Calculated properties

Al4BAs3Sb2 (Cm) by DFT (r2SCAN) → calculated band gap 0.90 eV
monoclinic Se2 Te2 W1 Zr1 (P2/m) by DFT (LDA) → calculated band gap 0.00 eV
orthorhombic Al1 As2 B1 (Pmn2₁) by hybrid DFT (HSE06) → calculated band gap 1.04 eV
rhombohedral Mg6 O7 Zn1 (R3̄m), at 8 GPa by hybrid DFT (HSE06) → calculated band gap 5.75 eV
monoclinic La4 S2 Se1 Si1 (P2/m), lattice fixed to that of Y₄SiSeS₂ by hybrid DFT (HSE06) → calculated band gap 0.00 eV
orthorhombic Al2 Ga1 In1 N4 (Amm2) by LC-ωPBE (remark: doubtful: the run may have ended in a false, metastable or unconverged electronic or spin state) → calculated band gap 8.24 eV
tetragonal Co2 Cu1 Ta1 (P4/mmm) by hybrid DFT (HSE06) → calculated band gap 0.00 eV
Cd2Zn3Se5 (R3m) by hybrid DFT (HSE06) → calculated band gap 1.74 eV
monoclinic Be2 P3 Sb1 Sn2 (C2), lattice fixed to that of Be₂Sn₂P₃As by hybrid DFT (HSE06) → calculated band gap 0.82 eV
tetragonal Mg1 Pt6 Sn1 (P4/mmm) by DFT (PBEsol) → calculated band gap 0.00 eV
trigonal Al1 Ga1 N3 Sc1 (P3m1), uniaxial [11̄00] strain of -0.5% by DFT (LDA) → calculated band gap 1.19 eV
rhombohedral Ge2 Ir1 Sr1 (R3̄m) by DFT (LDA) → calculated band gap 0.00 eV
cubic Li1 Rh1 Sn1 Zr1 (F4̄3m), -2.25% (001) biaxial strain, out-of-plane dimension fixed by GW (G0W0 from HSE06) → calculated band gap 1.86 eV
Heusler TiNi₂Ga by MS-B86bl → calculated band gap 0.00 eV
tetragonal oxygen difluoride (I4₁/amd), at 0.5 GPa by HSE06+D3 → calculated band gap 6.03 eV
monoclinic Ag3 Bi1 Se4 (C2/m) by DFT (LDA) → calculated band gap 0.00 eV
chalcopyrite silver aluminum selenide by HISS → calculated band gap 2.79 eV; vs experiment: band gap = 2.5 eV
rhombohedral Al3 Co4 La1 (R3̄m) by hybrid DFT (HSE06) → calculated band gap 0.00 eV
YPt2In (Fm-3m) by SCAN → calculated band gap 0.00 eV
cubic Ca1 F6 Na1 Rb2 (Fm3̄m), at 9 GPa by DFT (LDA) (remark: doubtful: a missing or small moment may come from starting with too little spin, or none) → calculated band gap 0.00 eV
trigonal Cd3 Se1 Te5 Zn3 (P3m1), uniaxial [0001] strain of +1% by r2SCANh → calculated band gap 1.23 eV
tetragonal Rh3 Ti1 Y2 (P4/mmm) by DFT (r2SCAN) → calculated band gap 0.00 eV
orthorhombic Ga2 Rh2 Y1 (Fmmm) by hybrid DFT (HSE06) → calculated band gap 0.00 eV
hexagonal Cu3 Sr1 Zn2 (P6/mmm), lattice fixed to that of SrRh₃Zn₂ by AM05 → calculated band gap 0.00 eV